Simulation summary

## β-Si$_3$N$_4$
PET-MAD-S 1.6+D3(BJ) (machine-learned potential) results
volume per atom: 10.3 Å3/atom
expt.: volume 10.39 Å³/atom (200 K, diffraction)

## diamond cubic Si in Fd$\bar{3}$m
PBEsol results
volume per atom: 20.1 Å3/atom
expt.: volume 20.02 Å³/atom (298 K, diffraction)

## Nb$_2$SeS$_3$Br$_4$ in Cm
PBE+D3(BJ) results
volume per atom: 24.1 Å3/atom

## Si$_3$Ge$_2$C in Pm
GFN1-xTB (tight binding) results
volume per atom: 18.5 Å3/atom

## cubic double perovskite Ba$_2$YNbO$_6$
SevenNet-0 (machine-learned potential) results
volume per atom: 15.7 Å3/atom
expt.: volume 14.99 Å³/atom (diffraction)

## Cu$_5$Ag$_3$ in I4/mmm
EAM (force field) results
volume per atom: 14.0 Å3/atom

## SnGe in Pmma
PBE results
volume per atom: 30.1 Å3/atom

## BaAl$_2$Si$_2$ in Pnma
PBE results
volume per atom: 23.6 Å3/atom
expt.: volume 23.16 Å³/atom (298 K, diffraction)

## CdScInSe4 in P222
PBEsol results
volume per atom: 28.3 Å3/atom

## In3Al3SbP2As3 in P31m
r2SCAN results
volume per atom: 25.6 Å3/atom

## LaY$_4$N$_5$ in R$\bar{3}$m
PET-OMAD-S (machine-learned potential) results
volume per atom: 15.0 Å3/atom

## AgAlSeTe in Cc
PBE results
volume per atom: 28.2 Å3/atom

## Cd$_4$ZnS$_3$Se$_2$ in Imm2
LDA results
volume per atom: 24.3 Å3/atom

## BN in P-6m2
r2SCAN+rVV10 results
volume per atom: 8.8 Å3/atom
expt.: BN (F-43m): volume 5.91 Å³/atom (diffraction)

## Al4P3As in Amm2
PET-MAD-S 1.6+D3(BJ) (machine-learned potential) results
volume per atom: 20.8 Å3/atom

## HfZrGe$_2$O$_8$ in I$\bar{4}$m2
LDA results
volume per atom: 11.4 Å3/atom

## Ta$_2$O$_5$ in Cmmm
SevenNet-0+D3(BJ) (machine-learned potential) results
volume per atom: 14.0 Å3/atom
expt.: Ta2O5 (Pmmm): volume 12.73 Å³/atom (diffraction)

## Ge$_3$Sn$_2$Si$_3$ in Cm
GFN1-xTB (tight binding) results
volume per atom: 25.1 Å3/atom

## Na2Te in Fm-3m
MACE-MPA-0 (machine-learned potential) results
volume per atom: 32.4 Å3/atom
expt.: volume 32.60 Å³/atom (diffraction)

## Ni in Fm$\bar{3}$m
PBEsol results
volume per atom: 10.4 Å3/atom
expt.: volume 10.94 Å³/atom (293 K, diffraction)

## Ga3Al2P5 in Cm
LDA results
volume per atom: 19.9 Å3/atom

## BaSrTe$_4$O$_{12}$ in Amm2
r2SCAN results
volume per atom: 14.4 Å3/atom

## ZrSnSiGeO$_8$ in Pmmm
r2SCAN results
volume per atom: 10.7 Å3/atom

## Y4Hf2TiSnO14 in C2/m
TPSS results
volume per atom: 12.7 Å3/atom

## HfZrN$_2$Cl$_2$ in R3m
PBE+D3(BJ) results
volume per atom: 17.0 Å3/atom

## Fe3Co3NiPd2 in P31m
EAM (force field) results
volume per atom: 12.2 Å3/atom

## NaCl-type SrS
MACE-MPA-0+D3(BJ) (machine-learned potential) results
volume per atom: 26.8 Å3/atom
expt.: volume 27.14 Å³/atom (diffraction)

## HfTa$_2$C$_3$ in I4/mmm
PET-OMAD-S (machine-learned potential) results
volume per atom: 11.3 Å3/atom

## AgCuS in Cmcm
MACE-MPA-0 (machine-learned potential) results
remark: doubtful: it relaxed to a cell whose proportions differ from the given one's by over 8%
volume per atom: 19.6 Å3/atom
expt.: volume 18.00 Å³/atom (diffraction)

## HfZrSn$_2$S$_8$ in C222
PBE results
volume per atom: 26.3 Å3/atom

## Ti$_2$Mo$_2$CN in I$\bar{4}$m2
PBEsol results
volume per atom: 12.4 Å3/atom

## Bi$_2$Sb$_2$Se$_3$Te$_3$ in Pm
SevenNet-0 (machine-learned potential) results
volume per atom: 32.9 Å3/atom